r2SCAN gives ScSi₂NbO₈ (space group I4̄) a calculated electronic band gap of 3.2 eV.
HISS gives CdHgSTe (space group R3m) a calculated electronic band gap of 0.2 eV.
HSE06 gives NaCuSe (space group Cmcm) a calculated electronic band gap of 2.5 eV.
r²SCAN+SOC gives Cu2CdSiSeTe3 (space group Cm) (-3% uniaxial strain along [100], other dimensions held) a calculated electronic band gap of 0.7 eV.
HSE06 predicts that Hf3NbBi2P2 (space group P3m1) (on the lattice of Hf3ZrBi2P2) has a calculated electronic band gap of 0.0 eV.
r²SCAN+rVV10 predicts that Zr₄InC₂Se (space group P6̄m2) has a calculated electronic band gap of 0.0 eV.
HSE06 predicts that NiSe₂ (space group P3̄m1) has a calculated electronic band gap of 0.0 eV.
HSE06 gives Au₂GeSe₃ (space group Cc) a calculated electronic band gap of 1.5 eV.
HSE06 gives V₃Al (space group P4/mmm) (-0.8% biaxial strain parallel to (100)) a calculated electronic band gap of 0.0 eV. As measured, unstrained V3Al (phase not stated) has a band gap of 0 eV (a metal, no gap).
r2SCAN gives CaSn2Pb2S5 (space group Imm2) a calculated electronic band gap of 0.5 eV.
HSE06 gives RbCu₃OSe (space group P3m1) a calculated electronic band gap of 2.4 eV.
HSE06 gives InGaAl2Sb4 (space group Amm2) a calculated electronic band gap of 0.8 eV.
DD-PBE0 gives ThNBr (space group P4/nmm) a calculated electronic band gap of 3.7 eV.
HLE17 gives zincblende BP (space group F4̄3m) ([110] axis strained uniaxially by -1%) a calculated electronic band gap of 2.1 eV. In experiments on unstrained BP (F-43m), the band gap is 2.0 eV (298 K).
HSE06 gives CuYGeS4 (space group I-4) a calculated electronic band gap of 2.1 eV.
HSE06 predicts that Cs₂Y₂MgZnSe₆ (space group Amm2) has a calculated electronic band gap of 3.3 eV.
HSE06 predicts that YSc₂InN₄ (space group Pmm2) (-2% biaxial strain parallel to (010)) has a calculated electronic band gap of 1.8 eV.
DD-r²SCANH+SOC predicts that Ga₅P₃As₂ (space group Cm) (at a pressure of 1 GPa) has a calculated electronic band gap of 2.0 eV. Measurements on GaAs0.4P0.6 (alloy, F-43m) at ambient pressure find a band gap of 2.1 eV (300 K).
HSE06 predicts that TaAs (space group I41md) (+1.5% shear strain between [001] and [110]) has a calculated electronic band gap of 0.0 eV.
r2SCAN predicts that K₂PbSnP₂ (space group P3m1) has a calculated electronic band gap of 0.9 eV.
r2SCAN gives Cs2MgCdAs2 (space group P-4m2) a calculated electronic band gap of 1.0 eV.
HSE06 predicts that MgCrO₄ (space group P2₁/c) (at the lattice parameters of MgMoO₄) has a calculated electronic band gap of 4.3 eV.
r²SCANh predicts that BeCd₂Zn₂Se₅ (space group Imm2) has a calculated electronic band gap of 2.2 eV.
BLYP gives Ga₂AlP₂As (space group I4̄m2) (at a pressure of 2 GPa) a calculated electronic band gap of 1.5 eV.